First-principles data

| formula | space group | method | remark | formation energy [eV/atom] | observed |
|---|---|---|---|---|---|
| beta-tungsten oxide (W10O29) | - | optB86b-vdW | - | -2.3 | formation enthalpy = -16200 kJ/mol for W20O58 (monoclinic) |
| In2Ba2Se5 | #61 | r²SCAN+D3 | - | -1.5 | - |
| L12 ZrRh3 | Pm-3m | OFR2 | - | -0.7 | - |
| α-cuprous azide | - | HSEsol | - | 0.6 | formation enthalpy = 67.2 kcal/mol, or 0.729 eV/atom |
| lawrencite (iron(II) chloride) | - | r²SCAN+D3 | D3 may have made this false | -1.2 | formation enthalpy = -341.2 kJ/mol (298 K) |
| LiCa3OsO6 | R-3c | r2SCAN meta-GGA | - | -2.5 | - |
| HgCl2 | Pnma | PET-MAD (a learned potential that was trained on r²SCAN), at its own relaxed structure and not DFT's | - | -0.8 | formation enthalpy = -55 kcal/mol (HgCl2 type, 298 K) |
| C1b SnPtMn | - | revPBE+D3 | - | -0.2 | - |
| alpha-iron tetraphosphide | #14 | BLYP | - | -0.3 | - |
| Heusler Ni2HfAl | Fm-3m | r2SCAN meta-GGA | - | -0.6 | formation enthalpy = -232.8 kJ/mol (high-temperature direct synthesis calorimetry) |
| Ti3GeC2 | #194 | vdW-DF-cx | - | -1.0 | - |
| tenorite (copper(II) oxide) | - | BEEF-vdW | - | -0.6 | formation enthalpy = -156.06 kJ/mol (298 K) |